{"formula": "SnThRb2S4", "sg": "P2/m", "xc": "r2SCAN", "remark": "without LO-TO splitting", "highest phonon wavenumber at q = 0 (without LO–TO splitting) [cm^-1]": 288}
{"formula": "NiLaO4", "sg": "P-1", "case": "+1% [001] uniaxial strain", "xc": "PBEsol", "remark": "without LO-TO splitting", "highest phonon wavenumber at q = 0 (without LO–TO splitting) [cm^-1]": 894}
{"formula": "CoIr2Ru2", "sg": "Immm", "xc": "PBEsol", "remark": "without LO-TO splitting", "highest phonon wavenumber at q = 0 (without LO–TO splitting) [cm^-1]": 244}
{"formula": "ordered Ga0.75Al0.25P0.5As0.5", "sg": "Fmm2", "xc": "PBEsol", "remark": "without LO-TO splitting", "highest phonon wavenumber at q = 0 (without LO–TO splitting) [cm^-1]": 410}
{"formula": "δ-SnAu", "case": "(0001)-plane biaxial strain: +2.4%, cell clamped out of plane", "xc": "PBEsol", "remark": "without LO-TO splitting", "highest phonon wavenumber at q = 0 (without LO–TO splitting) [cm^-1]": 158}
{"formula": "Sn2ZrS3Se3", "sg": "P3m1", "xc": "r2SCAN+D3(BJ)", "remark": "without LO-TO splitting", "highest phonon wavenumber at q = 0 (without LO–TO splitting) [cm^-1]": 333}
{"formula": "In4CuNi", "sg": "P4/mmm", "xc": "LDA", "remark": "without LO-TO splitting", "highest phonon wavenumber at q = 0 (without LO–TO splitting) [cm^-1]": 208}
{"formula": "AlAgSSe", "sg": "I212121", "xc": "r2SCAN", "remark": "without LO-TO splitting", "highest phonon wavenumber at q = 0 (without LO–TO splitting) [cm^-1]": 430}
{"formula": "Pb3Hf2O7", "sg": "I4/mmm", "xc": "HSE06", "remark": "without LO-TO splitting", "highest phonon wavenumber at q = 0 (without LO–TO splitting) [cm^-1]": 721}
{"formula": "Al2B2AsBi3", "sg": "C2", "xc": "r2SCAN", "remark": "without LO-TO splitting", "highest phonon wavenumber at q = 0 (without LO–TO splitting) [cm^-1]": 538}
{"formula": "ZnPbSn2P3Sb", "sg": "P1", "case": "+0.5% biaxial strain in the (100) plane", "xc": "PET-OMAD-S (machine-learned potential)", "remark": "without LO-TO splitting", "highest phonon wavenumber at q = 0 (without LO–TO splitting) [cm^-1]": 323}
{"formula": "1T-NbSe2", "sg": "P-3m1", "case": "+1.8% shear strain between [11-20] and [0001]", "xc": "r2SCAN+D3(BJ)", "remark": "without LO-TO splitting", "highest phonon wavenumber at q = 0 (without LO–TO splitting) [cm^-1]": 311}
{"formula": "SrAg4As2", "sg": "R-3m", "xc": "r2SCAN", "remark": "without LO-TO splitting", "highest phonon wavenumber at q = 0 (without LO–TO splitting) [cm^-1]": 157}
{"formula": "InP2O4Br", "sg": "P4/mmm", "xc": "MACE-MPA-0 (machine-learned potential)", "remark": "without LO-TO splitting", "highest phonon wavenumber at q = 0 (without LO–TO splitting) [cm^-1]": 484}
{"formula": "CdI2-type silicon disulfide", "case": "+3% (0001) biaxial strain", "xc": "HSE06+D3", "remark": "without LO-TO splitting", "highest phonon wavenumber at q = 0 (without LO–TO splitting) [cm^-1]": 560, "experiment": "unstrained SiS2 (bulk chain structure of edge-sharing tetrahedra, Ibam): highest zone-centre phonon 630 cm⁻¹ (Raman)"}
{"formula": "Ga2Zn2O5", "sg": "R3m", "xc": "MACE-MPA-0+D3(BJ) (machine-learned potential)", "remark": "without LO-TO splitting", "highest phonon wavenumber at q = 0 (without LO–TO splitting) [cm^-1]": 643}